* WAu₇ (Fm3̄m): PET-OMat-S (machine-learned potential) B0 151 GPa
* NbCoCu₄ (F4̄3m), in the NbIrCu₄ lattice: r2SCAN meta-GGA average nearest-neighbor distance ⟨dNN⟩ 2.506 Å, avg. NN distance at the Co site (16 neighbors) 2.815 Å
* PbHfO3 (Ima2): r2SCAN meta-GGA atomic volume 15.0 Å³ per atom [experiment: PbHfO3 (Pbam): volume 14.12 Å³/atom (diffraction)]
* h-BN (P6₃/mmc), -3.6% uniaxial deformation along [11̄00], cell otherwise fixed: r²SCAN+rVV10 electron effective mass 0.55 m₀